Task: estimate the PBEsol result for TiMoCAs (#187).
Answer: atomic volume 12.9 Å³ per atom

Task: estimate the PBEsol result for KNbF6 (Fm-3m).
Answer: atomic volume 23.3 Å³ per atom
Experiment gives KNbF6 (P-4c2) a volume of 16.85 Å³/atom (diffraction).

Task: estimate the MS-PBEl result for Rh2In2Sn intermetallic (#164).
Answer: atomic volume 19.1 Å³ per atom

Q: What does r2SCAN give for Pb3Ge2Si (#156)?
A: The atomic volume is 31.3 Å³ per atom.

Q: What does r2SCAN give for MgHg4Se5 (R3m)?
A: The atomic volume is 28.9 Å³ per atom.

Task: estimate the rSCAN result for AlB4N5 (I-4) (+4.5% biaxial strain in the (001) plane).
Answer: atomic volume 7.1 Å³ per atom

Task: estimate the PET-OMat-S (machine-learned potential) result for Cs2KRbPt2C4 (#8) (-1% biaxial strain in the (010) plane).
Answer: atomic volume 27.8 Å³ per atom

Q: What does PBEsol give for ZrVO4 (zirconium vanadium oxide) (#7)?
A: The atomic volume is 10.5 Å³ per atom.

Task: estimate the HSE06 result for Hf4RuAl intermetallic (#97).
Answer: atomic volume 19.7 Å³ per atom

Q: What does r2SCAN give for CaPdAlSi2 (calcium palladium aluminum silicide) (#119)?
A: The atomic volume is 17.5 Å³ per atom.

Q: What does PBEsol give for TiRuAl intermetallic (#63)?
A: The atomic volume is 14.9 Å³ per atom.

Task: estimate the rigid-ion Morse (force field) result for MnNiO2 (manganese nickel oxide) (#65) (at 4 GPa).
Answer: atomic volume 9.8 Å³ per atom

Task: estimate the WC result for MgZnO2 (I41/amd) (-0.75% biaxial strain in the (001) plane).
Answer: atomic volume 9.5 Å³ per atom

Q: What does vdW-DF-cx give for MoRu2Ni (P-6m2)?
A: The atomic volume is 13.4 Å³ per atom.

Q: What does PBEsol give for Ga7NSb6 (#160)?
A: The atomic volume is 26.1 Å³ per atom.

Q: What does TPSS give for ScZrInGa (P4mm)?
A: The atomic volume is 20.1 Å³ per atom.